First-principles data

orthorhombic GeBPO5 (P2_12_12_1, orthorhombic) / r²SCAN+rVV10 / average volume per atom: 13.2 Å3/atom
orthorhombic YSiO2N (Pnma, orthorhombic) / r²SCAN / average volume per atom: 9.6 Å3/atom; vs lab value: YSiO2N (Cmcm): volume = 12.95 Å³/atom (diffraction)
monoclinic NiCa2As2 (C2/m, monoclinic), spin polarisation off / r²SCAN / average volume per atom: 20.9 Å3/atom
tetragonal Be4P2Te (P4_2/nmc, tetragonal) / r²SCAN+rVV10 / average volume per atom: 15.6 Å3/atom